How well do first-principles methods describe KAg2FeV2O8 (P-3)?

Curie-Weiss temperature
- lab: -20 K (roughly, from the magnetic susceptibility, on a powder)
- calculated, r2SCAN+U: -5.9 K